K3YV2O8 (P-3m1): theory against experiment

Lattice constant a
- calculated, PBE+U: 6.01 Å
- calculated, r2SCAN: 5.922 Å
- calculated, HSE06: 5.93 Å
- experiment: 5.889 Å (293 K, diffraction)

Volume
- calculated, HSE06: 16.53 Å³/atom
- calculated, r2SCAN: 16.3 Å³/atom
- calculated, r²SCAN+SOC: 16.3 Å³/atom
- calculated, PBEsol: 16.19 Å³/atom
- calculated, PBE+U: 17.18 Å³/atom
- calculated, PBE: 17.02 Å³/atom
- calculated, PET-MAD-S 1.6+D3(BJ) (machine-learned potential): 15.99 Å³/atom
- calculated, BEEF-vdW: 17.32 Å³/atom
- experiment: 16.37 Å³/atom (293 K, diffraction)

Lattice constant c
- calculated, HSE06: 7.598 Å
- calculated, r2SCAN: 7.526 Å
- calculated, PBE+U: 7.689 Å
- experiment: 7.63 Å (293 K, diffraction)